First-principles data

[PBEsol] M-YTaO4 in C2/c: heat of formation = -3.34 eV per atom [experiment: formation enthalpy = -2067 kJ/mol, or -3.571 eV/atom (powder, 298 K, oxide melt solution calorimetry)]
[HSE06@PBE] rock-salt TlBr in Fm-3m, (110) surface, 18.6 Å film: IP = 5.69 eV
[PBE+D3] Ga2Al3As4Sb in R3m, (11-20) surface, 6.1-Å-thick slab: calculated min. direct gap = 0.156 eV
[PBE] InN in F-43m, (110) surface, 5.4 Å film: electron affinity χ = 4.55 eV [experiment: InN (P63mc): electron affinity = 5.8 eV (approximate)]
[PET-OMAD-S (machine-learned potential)] α-cristobalite GeO2 in P41212, neutral O interstitial, 24-atom cell, Ge-rich: ΔE_f = 4.15 eV
[PBEsol] WMoGe2Si2 in C2/m, neutral W antisite on the Mo site, supercell size: 36 atoms: DOS near E_F (about ±0.4 eV) = 0.186 states/eV per atom
[PBEsol] Al7As4Sb3 in R3m, neutral missing Al atom (site 2 of 7), supercell size: 42 atoms: average outward relaxation of the first-neighbor shell around the defect = -0.380 Å, maximum host-atom displacement = 0.430 Å
[PBEsol] Mg4ZnO5, (100)-cut slab, ≈9-Å-thick layer, film plane {211} in the underlying cubic frame (remark: doubtful: the gap is so narrow that the bands may be crossed or inverted): calculated band gap E_g = 0.09 eV
[LDA (VWN)] Hg2In in I4/mmm, (100) surface, 3.7 Å film (remark: doubtful: it includes the strain energy of another functional's geometry): specific surface energy = 0.61 J/m²
[rSCAN] TaMoCN in P-6m2, neutral Mo antisite on the Ta site (next to 6 N), supercell size: 32 atoms: DOS near E_F (about ±0.4 eV) = 0.387 states/eV per atom
[HSE06@PBE] tungstenite (WS2) in P63/mmc, 2D form, 1-layer slab: electron affinity χ = 3.45 eV [experiment: WS2 (R3m): electron affinity = 3.62 eV (film, 1 layer, inverse photoemission with UPS)]
[PBEsol] Pb4SnS2Se3 in R-3m, (11-20) surface, 4.3-Å-thick slab: electron affinity χ = 3.15 eV
[PBE] zinc-blende InAs in F-43m: cell volume per atom = 30.0 Å³/atom [experiment: volume = 27.79 Å³/atom (diffraction)]
[PET-OMat-S+D3(BJ) (machine-learned potential)] InGa5Te6 in Cm, sheet, 1 layer: heat of formation = -0.23 eV per atom
[vdW-DF] CaHgBi in F-43m, Cd at the Hg position, 1 out of 8 (remark: doubtful: it includes the strain energy of another functional's geometry): substitution energy E_sub = 0.18 eV
[PBEsol] zinc-blende CdS in F-43m, (110) surface, 10.4 Å film: IP = 5.95 eV [experiment: CdS (phase not stated): ionisation energy = 6.7 eV (single crystal, (110) face, 1x1 surface)]
[LDA] Ti2InC MAX phase, neutral Ti antisite on the In site, 32-site supercell, all Δμ = 0 relative to the elemental phases: ΔE_f = 1.43 eV
[PBE] Sc2PtZn in Fm-3m: cell volume per atom = 18.2 Å³/atom
[AM05] HfSiC2 in P3m1: calculated widest gap in the density of states around E_F = 1.047 eV, calculated highest occupied to lowest unoccupied eigenvalue gap = 1.047 eV
[rigid-ion Morse (force field)] Mg3Zn2O5 in C2/m, (100) surface, 17.3-Å-thick slab: specific surface energy = 2.77 J/m²
[PBEsol] WSi2, (001)-cut slab, approximately 8 Å thick, with As on the outermost Si sites: work function φ = 4.89 eV
[r2SCAN] BaCd2P2 in P-3m1, neutral missing Cd atom, supercell size: 30 atoms: average outward relaxation of the first-neighbor shell around the defect = 0.075 Å, maximum host-atom displacement = 0.196 Å
[r2SCAN] skutterudite CoSb3, Ni at the Co position, 25% Ni-doped (remark: doubtful: the moment doesn't fit the electron count, so bands are partly filled on this k-mesh): net magnetic moment of the simulation cell (spin only) = 0.750 μB, maximum local spin moment = 0.242 μB
[SevenNet-l3i5+D3(BJ) (machine-learned potential)] Ta6NbSbN8O8 in P1: speed of sound (shear waves, polycrystal) = 2.820 km s⁻¹, Debye temperature (elastic) = 395.5 K
[PET-OMat-S (machine-learned potential)] In3Ga2Al3N8 in P3m1, neutral Al-on-In antisite (site 1 of 3), 48-atom cell, from the pure elements: ΔE_f = -3.46 eV
[PBEsol] β-tin Si in I41/amd, (001) surface, 10.5 Å film: average nearest-neighbor distance ⟨d_NN⟩ = 2.433 Å, vertical distance between the film's topmost and bottommost nuclei = 9.265 Å, separation of the closest pair of atoms = 2.422 Å
[PBE+D3(BJ)] HfZrSe2Te2 in Pm, 2D form, layer count 2 (remark: doubtful): work function φ = 4.81 eV
[PBEsol] Cs4BrCl3 in Im-3m: polycrystalline longitudinal sound velocity = 2.736 km s⁻¹, speed of sound (shear waves, polycrystal) = 1.573 km s⁻¹, Debye temperature (elastic) = 159.0 K
[LDA] Ge2Si in Pmn21, neutral missing Ge atom (next to 4 Si), Ge-rich limit, 24-atom supercell (remark: doubtful: it includes the strain energy of another functional's geometry): ΔE_f = 2.63 eV
[PET-OMAD-S (machine-learned potential)] hexagonal Laves phase ZrAl2, (10-10) surface, 4.6-Å-thick slab: specific surface energy = 1.72 J/m²
[r2SCAN] RhCo in R-3m, (10-10) surface, 6.1-Å-thick slab: calculated band gap E_g = 0.00 eV
[GFN1-xTB (tight binding)] NbW2SnS8 in P-6m2, Te at the S position (site 2 of 4), 1 out of 24 (remark: doubtful: it relaxed to a cell whose proportions differ from the given one's by over 8%): DOS near E_F (about ±0.4 eV) = 0.328 states/eV per atom